{"compound": "BaTeO3", "space_group": "Pna21", "method": "r2SCAN", "hole mass in the heaviest direction [mₑ]": 2.71, "holes' distance to the next band at their edge [eV]": 0.50, "electrons' least distance to the next band, among the states near their edge [eV]": 0.02, "holes' least distance to the next band, among the states near their edge [eV]": 0.35, "distance from the electrons' edge to the other spin's [eV]": 0.00, "distance from the holes' edge to the other spin's [eV]": 0.00}
{"compound": "NiAs-type MgTe", "space_group": "P63/mmc", "method": "r²SCAN+rVV10", "density [g/cm³]": 4.85, "energy above competing phases [meV/atom]": 23, "cohesive energy [eV/atom]": 3.17, "experiment": "MgTe (phase not stated): density = 3.86 g/cm³, cohesive energy = 132 kcal/mol (four-coordinate structure)"}
{"compound": "Sn2Tl2S3", "space_group": "C2/c", "method": "r²SCAN+rVV10", "net magnetic moment [μB/atom]": 0.0}
{"compound": "Ga3Na8RbP6", "space_group": "Pnma", "method": "r2SCAN", "volume [Å³/atom]": 24, "experiment": "volume = 23.76 Å³/atom (200 K, diffraction)"}
{"compound": "BaSr2Ti2O7", "space_group": "I4/mmm", "method": "r2SCAN", "density [g/cm³]": 5.41, "energy above competing phases [meV/atom]": 3, "cohesive energy [eV/atom]": 6.28}
{"compound": "Mo3Se2S4", "space_group": "P-62m", "method": "HSE06", "calculated least direct gap [eV]": 1.83}
{"compound": "ZrCs2AsF3", "space_group": "P3m1", "method": "r²SCAN, of the electrons alone, at long wavelengths", "refractive index": 2.094, "birefringence": 0.716}
{"compound": "Ga4Ti5", "space_group": "P63/mcm", "method": "r2SCAN", "remark": "the magnetic order is undecided", "net magnetic moment [μB/atom]": 0.3}
{"compound": "LiTlSe", "space_group": "P4/nmm", "method": "a calculation of effective masses (r²SCAN on HSE06's structure, without spin-orbit coupling)", "mean hole mass [mₑ]": 1.03, "density-of-states mass of the electrons [mₑ]": 0.32, "electron mass in the lightest direction [mₑ]": 0.26, "electron mass in the heaviest direction [mₑ]": 0.51, "electrons' distance to the next band at their edge [eV]": 3.27, "density-of-states mass of the holes [mₑ]": 1.43}
{"compound": "Ni2YP2", "space_group": "I4/mmm", "method": "r²SCAN, for the best-conducting or the mean polarisation", "remark": "above a zero of ε1 at 0.63 eV that is too damped to count", "energy of the lowest plasmon for the best-conducting or the mean polarisation [eV]": 18.47}
{"compound": "CsLaMo2O8", "space_group": "P4/nnc", "method": "r2SCAN", "remark": "with a line 89% as strong at 328 cm⁻¹", "strongest Raman line between 120 and 400 cm⁻¹ [cm⁻¹]": 314}
{"compound": "LaYAg", "space_group": "Pnma", "method": "r2SCAN", "density [g/cm³]": 6.29, "energy above competing phases [meV/atom]": 53, "cohesive energy [eV/atom]": 3.80, "states at Fermi level [per eV per atom]": 1.00}
{"compound": "LiScC2N4", "space_group": "P2/m", "method": "PBEsol", "density [g/cm³]": 2.45}
{"compound": "HfPbO3", "space_group": "Amm2", "method": "r²SCAN with spin-orbit coupling", "Rashba coefficient of the valence edge in r2SCAN [eV Å]": 0.16, "valley splitting of the valence edge in r2SCAN [meV]": 0.000}
{"compound": "La4BiO9S3H", "space_group": "Pm", "method": "r2SCAN", "energy above competing phases [meV/atom]": 34}
{"compound": "Sr4NiAg", "space_group": "Pmc21", "method": "r2SCAN", "net magnetic moment [μB/atom]": 0.0}
{"compound": "ScTi2B2O2", "space_group": "R-3m", "method": "r²SCAN+rVV10", "density [g/cm³]": 4.82, "energy above competing phases [meV/atom]": 172, "cohesive energy [eV/atom]": 6.77, "states at Fermi level [per eV per atom]": 0.46}
{"compound": "Pb2OF2", "space_group": "Ibam", "method": "HSE06", "calculated least direct gap [eV]": 4.11}
{"compound": "W2Cs2O7", "space_group": "Cmce", "method": "r2SCAN", "density [g/cm³]": 5.45, "energy above competing phases [meV/atom]": 46, "cohesive energy [eV/atom]": 5.73}
{"compound": "La3SiBr3", "space_group": "Pm-3m", "method": "phonons alone in r²SCAN, at 300 K", "mean free path of electrons at 300 K in r2SCAN [nm]": 6.5}
{"compound": "InBr3", "space_group": "C2/m", "method": "r²SCAN+rVV10 with independent particles and HSE06's gap, at 589 nm", "birefringence at 589 nm, if that lies below the direct gap": 0.028, "refractive index at 589 nm, if that lies below the direct gap": 2.06}
{"compound": "InY3O", "space_group": "Pm-3m", "method": "isotropic Eliashberg theory in PBEsol", "superconducting temperature by isotropic Eliashberg theory [K]": 0.0}
{"compound": "InTaS2", "space_group": "P63/mmc", "method": "r2SCAN", "net magnetic moment [μB/atom]": 0.0}
{"compound": "CuAu-ordered AlCuSe2", "method": "HSE06", "volume [Å³/atom]": 22, "experiment": "AlCuSe2 (I-42d): volume = 21.54 Å³/atom (diffraction)"}